Simulation summary

formula, symmetry, system, method, remark, result, lab value
rhombohedral HfSn3S8, R-3m, (0001) plane strained biaxially by +1.5%, GGA-PBEsol, -, volume 23.5 Å³/atom, -
rhombohedral La2CoNiSe6, R-3, -, GGA-PBE, -, net moment 0.08 μB/atom, -
rhombohedral Pt4GeSi3, R3m, -, GGA-PBE, -, density of states within about 0.2 eV of the Fermi level 0.222 states/eV per atom, -
FeCoNi2B4, Pm, -, SevenNet-l3i5 (machine-learned potential), -, lowest optical phonon at the zone centre (negative if imaginary) 150.0 cm⁻¹, -
WRe, R-3m, at 16 GPa, EAM (force field), -, volume 14.2 Å³/atom, -
rhombohedral Ga2SeS, R3m, -, PBE+D3(BJ), -, density 4.544 g/cm³; mean distance to the nearest neighbour 2.407 Å; lattice constant a 3.682 Å; lattice constant c 46.78 Å; mean distance from the Ga site to its 4 nearest neighbours 2.418 Å, -
hexagonal GaN, -, -1% axial strain in the [1-100] direction, GGA-PBEsol, -, mean transverse strain 0.246 %, -
tetragonal Sr2NbTiO6, P4/mmm, -, SevenNet-l3i5 (machine-learned potential), -, volume 13.0 Å³/atom, -
monoclinic HfTiNb2N4, P2/m, -, MACE-MPA-0 (machine-learned potential), -, lowest optical phonon at the zone centre (negative if imaginary) -74.95 cm⁻¹, -
Ca2Bi2Se5, P-3m1, -, PET-OMat-S (machine-learned potential), doubtful: it includes the strain energy of another functional's geometry, energy of formation -1.09 eV/atom, -
tetragonal LaSn2Pb, P4/mmm, -, GGA-PBE, -, lattice constant a 4.876 Å; lattice constant c 4.864 Å; density 8.379 g/cm³; mean distance to the nearest neighbour 3.444 Å, -
fluorite-type LaH2, -, -, PW91, -, density of states within about 0.2 eV of the Fermi level 0.317 states/eV per atom; mean Fermi velocity 5.131 10⁵ m/s; shear modulus (Hill average) 34.12 GPa; Young's modulus (Hill average) 86.40 GPa; elastic constant C11 88.24 GPa; elastic constant C12 48.19 GPa, -
monoclinic SnCl4, P2/c, -, r²SCAN+D3(BJ), -, volume 26.6 Å³/atom, -
B2 RuAl, -, (111) plane strained biaxially by +0.75%, AM05, -, volume 13.3 Å³/atom, unstrained RuAl (Pm-3m): volume 13.39 Å³/atom (diffraction)
orthorhombic InAlPAs, Pmm2, +0.5% axial strain in the [001] direction, GGA-PBEsol, doubtful, mean electronic relative permittivity 10.66; long-wavelength refractive index (mean over directions) 3.265, -
orthorhombic ZrTi2N3, Immm, (010) plane strained biaxially by +1%, GGA-PBE, -, lattice constant a 3.123 Å; lattice constant b 4.371 Å; lattice constant c 9.380 Å; density 5.938 g/cm³; mean distance to the nearest neighbour 2.148 Å; shortest distance from Zr to its first shell of neighbours 2.186 Å, -
monoclinic In2GeSiO7, Cm, -, GGA-PBE, without LO-TO splitting, top optical phonon 1038 cm-1, -
dhcp Al, P63/mmc, at 6 GPa, r²SCAN, -, lattice constant a 2.772 Å; lattice constant c 9.029 Å; density 2.982 g/cm³; mean distance to the nearest neighbour 2.767 Å; shortest distance from Al to its first shell of neighbours 2.767 Å; longest distance from Al to its first shell of neighbours 2.772 Å, "Al (Fm-3m) at ambient pressure: density 2.6989 g/cm³ (293 K, 99.996% purity)"
wurtzite InP, -, -1% axial strain in the [0001] direction, r²SCAN, without LO-TO splitting, top optical phonon 337 cm-1, "unstrained InP (zinc blende (B3), F-43m): highest zone-centre phonon 306.9 cm⁻¹ (confocal micro-Raman)"
K6ZnTe4, P63mc, -2% biaxial strain in the (0001) plane, HSE06@PBE, -, calculated band gap 2.43 eV, -
In2SbBi, R3m, -, HSE, -, calculated band gap 0.00 eV, -
Cu2OS, P-6m2, at 10 GPa, GGA-PBEsol, -, density of states within about 0.2 eV of the Fermi level 0.729 states/eV per atom; mean Fermi velocity 2.781 10⁵ m/s, -
orthorhombic FePtPdNi, Pmmm, +2% axial strain in the [001] direction, EAM (force field), -, "energy relative to the unstrained cell 1.425 meV/atom; uniaxial stress, positive in tension 1.727 GPa", -
trigonal MgCdZnTe3, P3m1, -, PET-OMAD-S (machine-learned potential), without LO-TO splitting, top optical phonon 262 cm-1, -
Fe2PtNi, P3m1, on the lattice of Ru2PtNi, GGA-PBE, -, density of states within about 0.2 eV of the Fermi level 1.151 states/eV per atom; mean Fermi velocity 2.631 10⁵ m/s; spin polarisation near the Fermi level -67.46 %; largest spin moment on one atom 2.871 μB; Drude plasma energy (mean over directions) 5.608 eV; Drude plasma energy (in the basal plane) 6.170 eV, -
h-MgO, -, -, PW91, -, calculated smallest direct gap 3.151 eV, "MgO (rock-salt, Fm-3m): band gap 7.8 eV (approximate)"
monoclinic Mg3CdZn4O8, Pm, -, GGA-PBE, -, lattice constant a 5.317 Å; lattice constant b 6.697 Å; lattice constant c 5.757 Å; density 4.656 g/cm³; mean distance to the nearest neighbour 2.000 Å; β of the conventional cell 90.04 °, -
Pt, Fm-3m, -, r²SCAN, -, volume 15.4 Å³/atom, volume 15.08 Å³/atom (diffraction)
Si3GeC2, Cc, +2.4% biaxial strain in the (001) plane, LDA, -, calculated band gap 0.24 eV, -
tetragonal WMoSe6, P4/mmm, -, LAK, doubtful, density of states within about 0.2 eV of the Fermi level 0.670 states/eV per atom, -
rutile MgF2, -, (001) plane strained biaxially by -3.6%, GGA-PBEsol, without LO-TO splitting, top optical phonon 549 cm-1, "unstrained MgF2 (rutile, P42/mnm): highest zone-centre phonon 511.2 cm⁻¹ (single crystal, 300 K, Raman spectroscopy)"
orthorhombic AlB3N4, Imm2, 1 GPa, r²SCAN+D3(BJ), -, mean electron mass 0.65 m_e, -